Calculated properties

Formula	Space group	System	Functional	Remark	Result	measured
rhombohedral GaScO3	R3c, no. 161	under uniaxial strain of +1.6% in the [11-20] direction	PBE	-	cell volume per atom 11.1 Å³/atom	-
tetragonal In2AsP	P-4m2, no. 115	(001)-plane biaxial strain: +2.4%, cell clamped out of plane	PBEsol	-	E_strain 11.83 meV/atom; avg. in-plane stress (+ = tension) 2.829 GPa	-
Mg3Pb2SiCl18	-	sheet	r2SCAN	-	average nearest-neighbor distance ⟨dNN⟩ 2.424 angstrom; thickness excluding van der Waals radii 2.960 angstrom; lattice parameter along the a axis 10.95 angstrom; average distance from the Mg site to its 6 nearest neighbors 2.497 angstrom	-
orthorhombic HfTa2ZrSi4	Pmm2, no. 25	(001)-plane biaxial strain: +3%, cell clamped out of plane	r2SCAN	-	computed band gap Eg 0.00 eV	-
orthorhombic GeSiO4	Pmma, no. 51	-	PBEsol	-	enthalpy of formation -2.04 eV/atom	-
B2 LiMg	Pm-3m	at 1.5 GPa	PBE	-	DOS within ~0.2 eV of EF 0.408 states/eV per atom; Fermi velocity averaged over the Fermi surface 9.237 10⁵ m/s	-
trigonal GaAlAsSb	P3m1, no. 156	-	LDA	without LO-TO splitting	ω_max(Γ) 330 1/cm	-
hexagonal EuAgBi	P6_3/mmc, no. 194	biaxial ε∥ = +2%, (0001) plane	PBEsol	-	lattice parameter along the a axis 4.959 angstrom; c lattice constant 7.552 angstrom; volumetric mass density 9.682 g/cm3; average nearest-neighbor distance ⟨dNN⟩ 3.052 angstrom; shortest Bi–X distance (X in the first shell) 2.863 angstrom; longest Bi bond length in the first coordination shell 2.863 angstrom	unstrained EuAgBi (P63/mmc): a = 4.877, c = 8.139 Å (diffraction)
orthorhombic WAg	Cmmm, no. 65	-	SevenNet-l3i5 (machine-learned potential)	-	cell volume per atom 16.5 Å³/atom	-
monoclinic SnPtS4	P2/m, no. 10	same cell size and shape as TiPtS4	rev-vdW-DF2	doubtful	CBM effective mass 0.70 m_e	-
monoclinic Re4STe7	Cm, no. 8	-	rev-vdW-DF2	doubtful	enthalpy of formation 0.03 eV/atom	-
monoclinic SnGe3Te4	Cm, no. 8	biaxial ε∥ = -1.5%, (001) plane	MS2	-	computed direct gap Eg,dir 0.576 eV	-